Calculated properties

## Sn2PtSc6 in P31m
SCAN+rVV10 results
near-Fermi-level density of states (DOS, window half-width ≈ 0.4 eV): 1.157 states/eV per atom

## SnPd in Pnma
DFT (PBEsol) results
average volume per atom: 19.0 Å3/atom
measured: volume 18.74 Å³/atom (diffraction)

## cotunnite-type MnF2 in Pnma, (0 0 1) surface, film 10.3 angstroms in thickness
HSE06 hybrid DFT results
remark: not the ground state
E_vac − E_CBM: 3.08 eV

## Co7Cu in Imm2, (100) surface, 6.1 Å film
r2SCAN meta-GGA results
workfunction: 4.44 eV

## Ru2Co5, (0001) film, about 14 Å thick ({111} on the underlying cubic axes)
HISS results
computed E_gap: 0.00 eV

## α-Cr, Lu substitutional (LuCr), substitution level 1/32
HSEsol results
near-Fermi-level density of states (DOS, window half-width ≈ 0.4 eV): 0.414 states/eV per atom

## Ti5Ba2O9 in P4/mmm, neutral interstitial H atom (H_i), 32-atom simulation cell
r2SCAN meta-GGA results
maximum displacement of a host atom from its unrelaxed position: 0.023 Å

## Cr4V3 in R3m, (11-20) surface, film 10.1 angstroms in thickness
DFT (PBEsol) results
workfunction: 4.83 eV

## Ga9Ir2Y3 in C2/m, neutral Y antisite on the Ir site (YIr), 28-atom supercell, referenced to the pure elements
DFT (PBEsol) results
E_f: 2.00 eV

## Ti3Ta5C8 in C222, neutral Ti antisite on the Ta site (TiTa) (site 2 of 4), 32-atom simulation cell
DFT (PBEsol) results
near-Fermi-level density of states (DOS, window half-width ≈ 0.4 eV): 0.294 states/eV per atom

## L21 CuNi2Sb, neutral Cu vacancy (VCu), 32-atom supercell, referenced to the pure elements
DFT-LDA results
remark: doubtful: it includes the strain energy of another functional's geometry
E_f: 0.42 eV

## SnGe5Si8 in Imm2, P substituting for Ge (site 3 of 5), 1 in 10
DFT-LDA results
remark: doubtful: it includes the strain energy of another functional's geometry
ΔE_sub: 0.35 eV

## Cu2GeSTe2 in Imm2, (1 0 0) surface, film 4.2 angstroms in thickness
HSE06 hybrid DFT results
computed Eg (direct): 1.636 eV

## AlHg2KS4 in I222
DFT-LDA results
harmonic mean of the directional hole effective masses: 1.319 m0

## Al2ZnO4 in Cmcm
rigid-ion Morse (force field) results
bulk modulus K: 234 GPa
measured: Al2ZnO4 (Fd-3m): bulk modulus 211 GPa (polycrystal)

## CoMnGe in P63/mmc
PET-OMat-S (machine-learned potential) results
average volume per atom: 12.3 Å3/atom

## cubic Y2O3 in Ia-3, substitutional H impurity at the O site (HO), substitution level 1/24
evGW@r2SCAN results
computed widest DOS gap near the Fermi level EF: 3.650 eV
computed ε(lowest unoccupied) − ε(highest occupied): 2.254 eV
measured: undoped Y2O3 (cubic, Ia-3): band gap 5.6 eV

## Ag7Co in Fmmm
HSE06 hybrid DFT results
computed E_gap: 0.00 eV

## VOF in Pnma
HISS results
computed E_gap: 4.50 eV

## ordered Ga0.625Al0.375As0.25Sb0.75 in Pm, substitutional Se impurity at the As site (SeAs) (next to 2 Al and 2 Ga), substitution level 1/4
HSE06 hybrid DFT results
computed ε(lowest unoccupied) − ε(highest occupied): 0.000 eV

## Ni3Sb in Pm-3n, neutral Ni vacancy (VNi), 32-atom simulation cell
r2SCAN meta-GGA results
remark: doubtful: the average over energy may be far from the value at the Fermi level itself, and can even change the other way
near-Fermi-level density of states (DOS, window half-width ≈ 0.4 eV): 1.065 states/eV per atom

## Al7Ti6 in R-3m, neutral Al antisite on the Ti site (AlTi) (16-fold site), 52-atom simulation cell, Ti-rich chemical potentials
r2SCAN meta-GGA results
E_f: 2.16 eV

## Ge7S2Se4Te in Cm, neutral S vacancy (site 1 of 2), 42-atom cell
DFT (PBEsol) results
computed ε(lowest unoccupied) − ε(highest occupied): 0.062 eV

## InTl2YBr6 in R3, substitutional Pb impurity at the In site (PbIn), substitution level 1/4
BEEF-vdW results
remark: doubtful: it includes the strain energy of another functional's geometry
ΔE_sub: 1.20 eV

## Nb8Ir in I4/mmm, (110) surface, 20.5 Å film
r2SCAN meta-GGA results
surface energy γ: 2.52 J m-2

## CrTa2 in I4/mmm, (0 0 1) surface, film 14.5 angstroms in thickness
MACE-MPA-0 (machine-learned potential) results
surface energy γ: 2.62 J m-2

## VHfCr2N4 in R3m
DFT (PBEsol) results
remark: doubtful
average volume per atom: 9.2 Å3/atom

## Zr2TaFe in P4mm
PET-OMat-S (machine-learned potential) results
G_VRH: 32.15 GPa
polycrystalline Young's modulus (Hill): 88.19 GPa
second-order elastic constant C11: 191.2 GPa
second-order elastic constant C12: 76.58 GPa
second-order elastic constant C13: 96.68 GPa
second-order elastic constant C33: 124.7 GPa

## InBSb2 in P3m1, (11-20) surface, film 6.1 angstroms in thickness
BEEF-vdW results
near-Fermi-level density of states (DOS, window half-width ≈ 0.2 eV): 0.216 states/eV per atom

## AlLa3O6 in Cmc21, substitutional Se impurity at the O site (SeO) (site 3 of 4), substitution level 1/24
r2SCAN meta-GGA results
ΔE_sub: 3.87 eV

## Ga4NAs3 in Amm2, neutral As vacancy (VAs) (site 2 of 2), 32-atom simulation cell
HSE12s results
near-Fermi-level density of states (DOS, window half-width ≈ 0.4 eV): 0.082 states/eV per atom

## TlAcI, neutral Tl antisite on the I site (TlI) in a sheet, 24-atom simulation cell
r2SCAN+rVV10 results
total magnetization of the cell: 2 μB
largest atomic spin magnetic moment: 0.669 μB